{"formula": "GaAl2Zr", "sg": "P4/mmm", "xc": "DFT-PBEsol", "min. optical phonon freq. at Γ (imag. as negative) [1/cm]": 131.1, "ρ_ab (phonon-limited, 300 K) [μΩ-cm]": 12.20, "c-axis ρ_e-ph at 300 K [μΩ-cm]": 10.97, "λ_e-ph": 0.480, "electronic MFP λ_e (T = 300 K) [nm]": 8.128}
{"formula": "Zr4CO3", "sg": "P2/m", "xc": "DFT-r2SCAN", "volumetric mass density [g/cm3]": 7.148, "mean nearest-neighbour distance [Å]": 2.288, "lattice parameter a [Å]": 5.457, "b [Å]": 3.161, "c-axis lattice parameter [Å]": 5.723, "angle between the a and c axes of the conventional cell [degrees]": 90.14}
{"formula": "Pb3SnTe4", "sg": "P4/mmm", "xc": "DFT (LDA)", "computed VBM–CBM gap [eV]": 0.15}
{"formula": "Cu8Ag", "sg": "I4/mmm", "xc": "WC", "remark": "doubtful: the k-mesh, or the interpolation on it, may be too coarse", "DOS within ~0.2 eV of E_F [states/eV per atom]": 0.303}
{"formula": "Sr2CaCu", "sg": "P4mm", "xc": "DFT-r2SCAN", "formation energy from the elements [eV per atom]": 0.05}
{"formula": "Zn2MgSe2Te", "sg": "Cm", "xc": "DFT-PBEsol", "volume [Å3/atom]": 25.5}
{"formula": "PtS2Cl2", "sg": "C2/m", "case": "+2.4% uniaxial strain along [010], other dimensions held", "xc": "r²SCAN+D3(BJ)", "remark": "without LO-TO splitting", "ω_max(Γ) [1/cm]": 452}
{"formula": "Zn3Cu2", "sg": "R-3m", "xc": "DFT-PBEsol", "DOS within ~0.2 eV of E_F [states/eV per atom]": 0.206}
{"formula": "RhMo2", "sg": "Cmme", "xc": "DFT-HSE06", "DOS within ~0.2 eV of E_F [states/eV per atom]": 0.493}
{"formula": "Lu2SiSe", "sg": "P4/mmm", "xc": "DFT-r2SCAN", "ρ_ab (phonon-limited, 300 K) [μΩ-cm]": 18.98, "c-axis ρ_e-ph at 300 K [μΩ-cm]": 18.33, "λ_e-ph": 0.141, "electronic MFP λ_e (T = 300 K) [nm]": 20.76}
{"formula": "Ag5Sr", "sg": "F-43m", "case": "at 1 GPa", "xc": "OFR2", "remark": "doubtful", "DOS within ~0.2 eV of E_F [states/eV per atom]": 0.497}
{"formula": "MoWTaAg", "sg": "Pmmm", "xc": "DFT-r2SCAN", "remark": "without LO-TO splitting", "ω_max(Γ) [1/cm]": 245}
{"formula": "Al4YMg", "sg": "Immm", "xc": "SevenNet-l3i5 (machine-learned potential)", "remark": "without LO-TO splitting", "ω_max(Γ) [1/cm]": 345}
{"formula": "ZnFr2F5", "sg": "P4/mmm", "xc": "TM", "computed VBM–CBM gap [eV]": 0.00}
{"formula": "IrAsTe", "sg": "Pmn21", "case": "+1% biaxial strain in the (100) plane", "xc": "DFT-PBEsol", "min. optical phonon freq. at Γ (imag. as negative) [1/cm]": 94.70}
{"formula": "AgY4La", "sg": "P4/mmm", "xc": "SevenNet-0 (machine-learned potential)", "remark": "without LO-TO splitting", "ω_max(Γ) [1/cm]": 128}
{"formula": "InCuMg", "sg": "F-43m", "xc": "PET-OMat-S (machine-learned potential)", "formation energy from the elements [eV per atom]": -0.07}
{"formula": "ordered BeHgS0.5Te1.5", "sg": "Pmm2", "case": "-1% biaxial strain in the (001) plane", "xc": "PET-OMAD-S+D3(BJ) (machine-learned potential)", "E_strain [meV atom⁻¹]": 0.905, "average in-plane stress (σ_xx + σ_yy)/2 (tensile > 0) [GPa]": -0.642}
{"formula": "OsLaH6", "sg": "R-3m", "case": "on the lattice of ThOsH6", "xc": "HISS", "remark": "doubtful: the result may have an error that comes from the set-up or the analysis", "maximum local spin moment [μ_B]": 0.447}
{"formula": "NaBi2TaO6", "sg": "R3", "xc": "DFT-HSE06", "computed E_g^dir [eV]": 4.375}
{"formula": "SrZnOTe", "sg": "P63mc", "case": "+1.5% biaxial strain in the (10-10) plane", "xc": "DFT-r2SCAN", "E_strain [meV atom⁻¹]": 2.882, "average in-plane stress (σ_xx + σ_yy)/2 (tensile > 0) [GPa]": 1.285}
{"formula": "GaCuNiLa", "sg": "R3m", "case": "+1.5% uniaxial strain along [1-100]", "xc": "MACE-MPA-0 (machine-learned potential)", "volume [Å3/atom]": 19.2}
{"formula": "L12 FeNi3", "sg": "Pm-3m", "case": "-1% uniaxial strain along [110]", "xc": "PBEsol+SOC", "DOS within ~0.2 eV of E_F [states/eV per atom]": 0.789, "maximum local spin moment [μ_B]": 2.849, "largest absolute orbital contribution to an atom's magnetic moment [μ_B]": 0.056, "experiment": "unstrained FeNi3 (Pm-3m): ordered moment = 2.97 μB (for Fe, neutron diffraction)"}
{"formula": "ordered Sn0.5Ge2.5C", "sg": "Cmm2", "case": "at 8 GPa", "xc": "DFT-HSE06", "remark": "doubtful: the cell's symmetry or starting geometry may have kept it from a lower structure", "DOS within ~0.2 eV of E_F [states/eV per atom]": 0.163}
{"formula": "Au2SiS3", "sg": "Cc", "case": "on the lattice of Au2GeS3", "xc": "DFT-PBEsol", "remark": "doubtful", "relative permittivity ε_r (electronic contribution, averaged over directions)": 9.810, "direction-averaged n(0)": 3.132}
{"formula": "Al2GaN3", "sg": "P63mc", "case": "at 4 GPa", "xc": "DFT-r2SCAN", "lattice parameter a [Å]": 3.113, "c-axis lattice parameter [Å]": 15.07, "volumetric mass density [g/cm3]": 4.351, "mean nearest-neighbour distance [Å]": 1.889, "minimum distance from Al to its nearest neighbors [Å]": 1.881, "distance from Al to its farthest first-shell neighbor [Å]": 1.888}
{"formula": "GaIn2AsSb2", "sg": "P3m1", "case": "+1.5% biaxial strain in the (0001) plane, other dimensions held", "xc": "SevenNet-0+D3(BJ) (machine-learned potential)", "E_strain [meV atom⁻¹]": 3.938, "average in-plane stress (σ_xx + σ_yy)/2 (tensile > 0) [GPa]": 1.322}
{"formula": "VNO5", "sg": "P4/nmm", "xc": "RPA@r²SCAN", "formation energy from the elements [eV per atom]": -0.82}
{"formula": "ordered Ga0.4Al0.6As", "sg": "Cm", "case": "-1.6% uniaxial strain along [100]", "xc": "DFT-r2SCAN", "remark": "without LO-TO splitting", "ω_max(Γ) [1/cm]": 377}
{"formula": "Rb2Mg2PSb", "sg": "P4mm", "xc": "TASK", "electron band mass [m0]": 0.41}
{"formula": "ordered InAl0.5Ga0.5Se3", "sg": "P1", "xc": "DFT-r2SCAN", "volume [Å3/atom]": 27.7}
{"formula": "NaCuInGaTe4", "sg": "I-4", "case": "on the lattice of AgCuInGaTe4", "xc": "DFT-r2SCAN", "remark": "without LO-TO splitting", "ω_max(Γ) [1/cm]": 223}